Calculated properties

CaO, under biaxial strain of +2% in the (110) plane by PBEsol0 (remark: without LO-TO splitting) -> highest phonon wavenumber at q = 0 (without LO–TO splitting) 286 1/cm; vs experimental value: unstrained CaO (Fm-3m): highest zone-centre phonon = 295 cm⁻¹ (infrared dielectric response)
ZnNbCu4 (F-43m), on the lattice of MgNbCu4 by r2SCAN -> mean nearest-neighbour distance 2.577 Å, mean bond length between the Zn site and its 16 nearest neighbours 2.890 Å
Al3BP3Sb (P3m1) by PBEsol (remark: without LO-TO splitting) -> highest phonon wavenumber at q = 0 (without LO–TO splitting) 544 1/cm
ZnPbSe2 (Pmn2_1) by PBEsol -> hole effective mass m_h* harmonically averaged over directions 0.587 m₀, G_VRH 8.95 GPa, Hill-averaged Young's modulus 24.05 GPa, isotropic Poisson ratio (VRH) 0.343, longitudinal wave velocity of the polycrystalline aggregate 2.364 km s⁻¹
Hf3WS8 (P-6m2) by HSE06+D3(BJ) -> compression modulus 57 GPa
InAl3Mg2Se8 (R-3m) by AK13 -> mean clamped-ion dielectric constant 5.533, isotropically averaged refractive index n(λ → ∞) 2.352
Ti3Ir2AuGa2Al (Amm2) by r2SCAN+SOC -> average volume per atom 15.4 A^3/atom
anatase TiO2, +1.5% uniaxial strain parallel to [100] by PBEsol+U (remark: without LO-TO splitting) -> highest phonon wavenumber at q = 0 (without LO–TO splitting) 640 1/cm; vs experimental value: unstrained TiO2 (anatase, I41/amd): highest zone-centre phonon = 639 cm⁻¹ (powder, Raman)
fluorite-type CoSi2 (Fm-3m), under biaxial strain of +2% in the (111) plane by GFN1-xTB (tight binding) -> average volume per atom 14.0 A^3/atom; vs experimental value: unstrained CoSi2 (Fm-3m): volume = 12.87 Å³/atom (diffraction)
InCu2 (C2/c) by HSE06 -> DOS near E_F (about ±0.4 eV) 0.241 states/eV per atom, max. Γ phonon freq. (computed cell) 200.9 1/cm
Cu3Pd2Ba (P6/mmm) by r2SCAN+SOC -> DOS near E_F (about ±0.2 eV) 0.277 states/eV per atom
ZnCo4Hf3 (R-3m) by MACE-MPA-0 (machine-learned potential) -> compression modulus 162 GPa
CaRb2Cl2I2 (I4/mmm) by DD-RSH-CAM -> calculated band gap 6.82 eV
MnZn3Te4 (P-42m) by PBEsol -> cell parameter a 6.100 Å, cell length c 6.085 Å, crystal density 5.585 g/cm³, mean nearest-neighbour distance 2.636 Å
Ga3ZnSc3Ge2 (P-62m) by MACE-MPA-0 (machine-learned potential) -> formation enthalpy -0.55 eV atom⁻¹
Al3Mo4 (P6/mmm) by PET-MAD-S 1.6 (machine-learned potential) -> G_VRH 124.6 GPa, Hill-averaged Young's modulus 305.2 GPa, C11 368.6 GPa, C12 94.88 GPa, C13 72.57 GPa, C33 449.0 GPa